{"formula": "bcc cobalt metal", "lab value": "Co (Fm-3m): volume = 11.17 Å³/atom (diffraction)", "xc": "rev-vdW-DF2", "average volume per atom [Å³ per atom]": 10.7}
{"formula": "SnSiGe", "sg": "Cm", "case": "+1.6% biaxial strain in the (100) plane", "xc": "GFN1-xTB (tight binding)", "remark": "without LO-TO splitting", "highest optical phonon frequency at Γ [1/cm]": 369}
{"formula": "LaHfFe4Si4", "sg": "C2/m, No. 12", "xc": "SevenNet-0 (machine-learned potential)", "softest optical mode frequency at q = 0 (negative if unstable) [1/cm]": 78.72}
{"formula": "ordered Si0.5Sn0.5", "sg": "Cm, No. 8", "case": "-2% [010] uniaxial strain", "xc": "DFT-PBEsol", "average DOS within approximately ±0.2 eV of the Fermi level [states/eV per atom]": 0.101, "E_strain [meV per atom]": 3.134, "uniaxial stress (+ tensile, − compressive) [GPa]": -1.766}
{"formula": "HfW3Si3Ge", "sg": "Pm, No. 6", "case": "keeping the HfTi3Si3Ge lattice", "xc": "DFT-PBE", "average distance from each atom to its closest neighbor [Å]": 2.508, "average distance from the W site to its 7 nearest neighbors [Å]": 2.662}
{"formula": "TiSn4S8Se2", "sg": "P3m1, No. 156", "xc": "rev-vdW-DF2", "density ρ [g/cm³]": 4.531, "average distance from each atom to its closest neighbor [Å]": 2.584, "unit-cell edge length a [Å]": 3.671, "cell length c [Å]": 29.43, "average distance from the Ti site to its 6 nearest neighbors [Å]": 2.488}
{"formula": "AgSbF2Br2", "sg": "P4mm, No. 99", "case": "(001) biaxial strain, ε = +1%", "xc": "PBE+D3(BJ)", "average volume per atom [Å³ per atom]": 21.3}
{"formula": "TiReS4", "sg": "P-6m2, No. 187", "case": "at p = 2 GPa", "xc": "PBE+D3(BJ)", "average DOS within approximately ±0.2 eV of the Fermi level [states/eV per atom]": 0.694, "spin polarization ratio near the Fermi energy [%]": 30.96, "maximum spin magnetic moment on a single atom [μB]": 0.202}
{"formula": "ordered Ge0.25Si0.75", "sg": "P-4m2, No. 115", "case": "(100) biaxial strain, ε = -3%", "xc": "DFT-PBE", "cell length c [Å]": 5.371, "density ρ [g/cm³]": 3.200, "average distance from each atom to its closest neighbor [Å]": 2.348, "shortest Ge nearest-neighbour distance [Å]": 2.371, "maximum first-shell bond length around germanium [Å]": 2.401, "strain perpendicular to the (100) plane [%]": 1.660}
{"formula": "scandium(III) phosphate", "sg": "I-4, No. 82", "case": "(001) biaxial strain, ε = +2.4%", "xc": "DFT-r2SCAN", "electron effective mass m* [m0]": 1.01}
{"formula": "Ta3CN2", "sg": "Ima2", "xc": "DFT-PBEsol", "average DOS within approximately ±0.4 eV of the Fermi level [states/eV per atom]": 0.216, "ΔE relative to the Amm2 configuration [meV per atom]": -5.351}
{"formula": "NaCl-type gallium mononitride", "lab value": "GaN (P63mc): volume = 11.52 Å³/atom (diffraction)", "xc": "DFT-PBEsol", "average volume per atom [Å³ per atom]": 9.4}